Simulation summary

ordered BaZr0.5Ti0.5O3 (#123); GW (G₀W₀@PBE); calculated band gap 3.1 eV [lab value: BaZr0.5Ti0.5O3 (alloy, Pm-3m): band gap = 3.3 eV (diffuse reflectance)]
ordered Mg0.375Cd0.5Hg0.125Te (#6); DFT (LDA); mean distance between the tellurium site and the 4 closest atoms 2.777 Å
AlGa2PAs2 (#44), biaxial ε∥ = +1%, (001) plane; DFT (PBE); me* 0.07 m_0
ordered Ta0.5Nb0.5C (#174); DFT (PBEsol); density of states within about 0.4 eV of the Fermi energy 0.521 states/eV per atom
Ni2LaDyC4 (#38), +2.4% biaxial (001) strain at constant perpendicular cell length; SevenNet-l3i5 (machine-learned potential); strain-induced change in total energy 14.38 meV/atom; mean biaxial stress (tension positive) 6.954 GPa
GaBNP (#156); LDA (VWN); calculated band gap 0.5 eV
WSnO5 (#6), 15 GPa; PET-OMat-S (machine-learned potential); V/N 12 A^3/atom
SnCSi2Te8 (#156); DFT (r2SCAN) (remark: doubtful: it includes the strain energy of another functional's geometry); formation energy from the elements 0.6 eV per atom
CuSbPCl (#156), biaxial ε∥ = -0.75%, (0001) plane; r2SCAN+D3(BJ); calculated band gap 0.6 eV
MoTi2ZrN4 (#160), biaxial ε∥ = +2.4%, (10-10) plane; DFT (PBEsol); density of states within about 0.2 eV of the Fermi energy 0.466 states/eV per atom; strain-induced change in total energy 16.39 meV/atom; mean biaxial stress (tension positive) 11.18 GPa
Zr2SrPbO6 (#123); MACE-MPA-0 (machine-learned potential); relative energy vs. the Cmmm polymorph 38.87 meV/atom
Bi2ScAlO6 (P4/mmm); DFT (r2SCAN); D_calc 8.174 g/cm³; mean NN distance 2.062 Å; a-axis lattice constant 3.928 Å; length of lattice vector c 7.712 Å; mean distance between the bismuth site and the 12 closest atoms 2.761 Å
Pb2PdHgO4 (P4/mmm), on the lattice of Ba2PdHgO4; DFT (PBE) (remark: doubtful); density of states within about 0.2 eV of the Fermi energy 0.215 states/eV per atom
ordered GeZr0.5Ti0.5O3 (#107); DFT (PBEsol); reciprocal of the direction-averaged inverse hole effective mass 0.639 m_0
ZrSi5N8 (I-4), on the lattice of GeSi5N8; DFT (PBE); lowest zone-center optical phonon frequency (negative if imaginary) -65.15 cm⁻¹; average high-frequency dielectric constant 5.351
cubic TiSrO3 (#221), biaxial ε∥ = -1%, (001) plane; GW (G₀W₀@LDA); calculated direct gap Eg,dir 3.846 eV [lab value: unstrained TiSrO3 (cubic perovskite, Pm-3m): smallest direct gap = 3.77 eV (single crystal, 300 K, spectroscopic ellipsometry)]
ordered Zr0.5Ti0.5N (#123); DFT (PBEsol); density of states within about 0.2 eV of the Fermi energy 0.404 states/eV per atom; average Fermi velocity 7.517 10⁵ m/s
ordered Hg0.5Zn0.5Se (#156), ordering with P3m1 symmetry, 25% of pairs unlike; DFT (r2SCAN); a-axis lattice constant 4.171 Å; length of lattice vector c 13.85 Å; D_calc 6.746 g/cm³; mean NN distance 2.530 Å
SrC2-I, +1.5% uniaxial deformation along [110]; DFT (r2SCAN); calculated band gap 2.0 eV
MnHfBa2O6 (#123); DFT (LDA) (remark: not the ground state; doubtful); density of states within about 0.2 eV of the Fermi energy 0.265 states/eV per atom; spin polarization ratio near the Fermi energy 97.46 %
Hf4Al2CN (P-3m1); SevenNet-l3i5 (machine-learned potential); lowest zone-center optical phonon frequency (negative if imaginary) 44.07 cm⁻¹
Zr5CN4 (#12); DFT (PBE); V/N 12 A^3/atom
MgInCH (#123); SevenNet-l3i5 (machine-learned potential); incompressibility 70 GPa
LiMg2 (P63/mmc), +1% uniaxial strain along [0001]; DFT (PBE) (remark: doubtful); density of states within about 0.2 eV of the Fermi energy 0.386 states/eV per atom